## In₃Ga₂As₅ [R3m, #160]
r²SCAN results
remark: doubtful: the gap is so narrow that the bands may be crossed or inverted
theoretical minimum direct band gap: 0.059 eV

## Sr₂PbTiO₆ [P4mm, #99], +1.5% shear strain between [110] and [001]
PBE results
mean nearest-neighbour (NN) spacing: 2.100 angstrom
shortest Sr–neighbor distance in the first coordination shell: 2.518 angstrom

## HfSiGe₂ [P4̄m2, #115]
PBEsol results
remark: without LO-TO splitting
ω_max(Γ): 330 cm-1

## SnTi5N8 [R-3m]
MACE-MPA-0 (machine-learned potential) results
elastic constant C44: 63.11 GPa
ν_VRH: 0.335
longitudinal sound speed in the polycrystalline material: 7.973 km/s
transverse sound velocity vt of the polycrystalline aggregate: 3.975 km/s
Debye temperature from elastic constants: 591.7 K

## Mn₂AlB₂ MAB phase, -2.4% uniaxial strain along [100]
PBE results
electronic DOS in a window of about ±0.2 eV centered on the Fermi energy: 0.480 states/eV per atom
spin polarization P close to the Fermi level: 42.04 %
highest spin magnetic moment among all atomic sites: 0.439 Bohr magnetons
strain energy: 5.640 meV per atom
uniaxial tensile stress (negative in compression): -8.579 GPa
lab value: unstrained Mn2AlB2 (Cmmm): ordered moment 0.71 μB (for Mn, at 1.6 K, by neutron diffraction)

## HTaS₃ [R3m, #160], at 2 GPa
MS2 results
electronic DOS in a window of about ±0.2 eV centered on the Fermi energy: 0.264 states/eV per atom

## CaTiB₄C₄ [P4/m, #83], -3% biaxial strain in the (001) plane
PBEsol results
ε⊥ (normal to the (001) plane): 0.517 %

## CdZnS₂ [Pm, #6], +1.5% biaxial strain in the (001) plane
Stillinger-Weber (force field) results
strain energy: 4.326 meV per atom
mean in-plane stress σ∥ (positive = tensile): 2.046 GPa